DFT results

PET-MAD-S 1.6 (machine-learned potential) gives ZnTiN2 (zinc titanium nitride) in No. 141 (remark: without LO-TO splitting) a top zone-centre optical mode of 534 1/cm.

PET-OMat-S (machine-learned potential) predicts that Mg2ZnBN3 in No. 194 (-2.25% equibiaxial strain in (0001)) has a strain energy of 10.06 meV per atom and an average in-plane normal stress (+ tensile, − compressive) of -5.964 GPa.

DFT-r2SCAN predicts that CoPdPt6Ni6 in No. 8 has an average DOS within approximately ±0.4 eV of the Fermi level of 0.841 states/eV per atom, a spin polarization P close to the Fermi level of -52.49 % and a maximum site-projected spin moment of 2.195 Bohr magnetons.

optB86b-vdW gives GeSi6C in No. 38 (under uniaxial strain of +1.5% in the [001] direction, other dimensions fixed) a computed band-gap energy of 0.00 eV.

r2SCAN+D3(BJ) gives Kr (krypton) in No. 225 an electron effective mass m* of 0.47 m₀. Experimentally, Kr (solid, Fm-3m) has an electron mass of 0.5 m_e (from Wannier series of methyl iodide impurity, impurity absorption spectra).

DFT-r2SCAN predicts that Li2Ba2SbBi in No. 187 (+4.5% shear deformation between [0001] and [11-20]) (remark: doubtful) has an electron effective mass m* of 0.38 m₀.

DFT (LDA) gives YPd4Cu2In in No. 166 (remark: doubtful) an average DOS within approximately ±0.2 eV of the Fermi level of 0.462 states/eV per atom.

DFT-PBEsol gives VNbSe2Te2 in No. 187 an average DOS within approximately ±0.2 eV of the Fermi level of 0.708 states/eV per atom, a spin polarization P close to the Fermi level of -0.42 % and a maximum site-projected spin moment of 1.237 Bohr magnetons.

r2SCAN+D3(BJ) gives SiCl2F3I in No. 64 (at 0.5 GPa) a cell length a of 6.386 angstrom, a b of 8.234 angstrom, a c lattice constant of 23.07 angstrom, a crystallographic density D_x of 3.098 g/cm3, a mean nearest-neighbour distance of 1.958 angstrom and a shortest Cl–X distance (X in the first shell) of 2.489 angstrom.

DFT-PBEsol gives Cr2Ta2C3 in C2/m an incompressibility of 269 GPa.

DFT-PBEsol gives Sc3FeO6 in No. 36 (alternating spin-up and spin-down (001) planes) a computed direct gap E_g,dir of 1.234 eV.

DFT-PBEsol predicts that PbMgSe2 in No. 26 has an onset of the high-absorption region (α ≥ 10/μm) of 2.177 eV, a reflectance at 589 nm of 35.72 %, a n at 589 nm of 3.951, an optical extinction coefficient at a wavelength of 589 nm of 0.271, a n at 193 nm of 1.484 and an optical extinction coefficient at a wavelength of 193 nm of 1.937.

r2SCAN+D3(BJ)-ATM predicts that C4H6N4O3S2 in No. 2 has a mean atomic volume of 10.6 Å3/atom. As measured, it has a volume of 10.81 Å³/atom (100 K, diffraction).

PET-OMat-S (machine-learned potential) predicts that Tl2SnSeTe in P21/m has a Voigt–Reuss–Hill shear modulus of 5.99 GPa, an E_VRH of 14.48 GPa, a Voigt-Reuss-Hill Poisson ratio ν_VRH of 0.209, a longitudinal wave velocity of the polycrystalline aggregate of 1.558 km/s, a polycrystalline transverse sound velocity of 0.945 km/s and a Debye temperature derived from elastic moduli of 93.83 K.

DFT-HSE06 predicts that LaAuO2 in No. 58 has a crystallographic density D_x of 8.922 g/cm3, a mean nearest-neighbour distance of 2.115 angstrom, a cell length a of 5.573 angstrom, a b of 6.450 angstrom, a c lattice constant of 3.809 angstrom and an average O-site bond length (first coordination sphere) of 2.000 angstrom.

r2SCAN+D3(BJ) predicts that C4H10N4O2 in No. 2 (at 4 GPa) (remark: doubtful: the cell isn't fully relaxed) has a mean atomic volume of 7.0 Å3/atom. Experiment gives C4H10N4O2 (P-1) at ambient pressure a volume of 8.77 Å³/atom (295 K, diffraction).

PET-OMat-S (machine-learned potential) predicts that PtSnMoS6 in P3m1 (remark: doubtful: it includes the strain energy of another functional's geometry) has a ΔH_f of -0.38 eV atom⁻¹.

r2SCAN+SOC gives CuWS4 in No. 13 an average DOS within approximately ±0.4 eV of the Fermi level of 0.477 states/eV per atom.

SevenNet-0 (machine-learned potential) predicts that Sr2ZnNSb in No. 11 has a Voigt–Reuss–Hill shear modulus of 16.65 GPa, an E_VRH of 43.60 GPa, a Voigt-Reuss-Hill Poisson ratio ν_VRH of 0.309, a longitudinal wave velocity of the polycrystalline aggregate of 3.505 km/s, a polycrystalline transverse sound velocity of 1.843 km/s and a Debye temperature derived from elastic moduli of 208.5 K.

DFT-r2SCAN predicts that SnCdSSe in P2/m (on the lattice of SnGeSSe) (remark: doubtful: the gap is so narrow that the bands may be crossed or inverted) has a computed direct gap E_g,dir of 0.285 eV.

DFT-r2SCAN predicts that Hf2Ti4PdSb in Pm has a computed band-gap energy of 0.00 eV.

HSE06+D3 predicts that BiTe2I4 in P-1 has a computed direct gap E_g,dir of 1.185 eV.

DFT-r2SCAN gives Ta5Mo in No. 164 an average DOS within approximately ±0.2 eV of the Fermi level of 1.090 states/eV per atom.

PET-OMat-S (machine-learned potential) gives LaYO3 (lanthanum yttriate) in No. 148 (at 6 GPa) a mean atomic volume of 15.5 Å3/atom.

DFT-r2SCAN gives Mg5TeSe4 in Immm a crystallographic density D_x of 4.347 g/cm3, a mean nearest-neighbour distance of 2.724 angstrom, a cell length a of 3.929 angstrom, a b of 5.579 angstrom, a c lattice constant of 19.69 angstrom and a ⟨d⟩ from the Te site to its 6 NNs of 2.877 angstrom.

PET-OMat-S (machine-learned potential) predicts that CoPtNi2Si4 in Pm has a lowest optical phonon frequency at Γ (imaginary shown as negative) of 110.5 1/cm.

DFT-r2SCAN gives CaTiPb2O6 in P4mm (on the lattice of BaTiPb2O6) an electron effective mass m* of 0.33 m₀.

DFT-r2SCAN gives Sr6N2BiAs in Fm-3m (on the lattice of Sr6N2BiSb) a computed direct gap E_g,dir of 0.728 eV.

DFT-r2SCAN gives Pt2TaS6 in No. 12 (remark: doubtful: it includes the strain energy of another functional's geometry) a ΔH_f of -0.63 eV atom⁻¹.

DFT-PBEsol gives Cd4SnS5 in I4/mmm an average DOS within approximately ±0.2 eV of the Fermi level of 0.129 states/eV per atom.

MACE-MPA-0 (machine-learned potential) gives Co2Ag3Al2 in No. 12 (-0.8% equibiaxial strain in (001)) a mean atomic volume of 14.7 Å3/atom.

DFT-r2SCAN gives CrWB8 in No. 31 a cell length a of 2.924 angstrom, a b of 11.24 angstrom, a c lattice constant of 4.866 angstrom, a crystallographic density D_x of 6.693 g/cm3, a mean nearest-neighbour distance of 1.835 angstrom and a shortest B–X distance (X in the first shell) of 1.719 angstrom.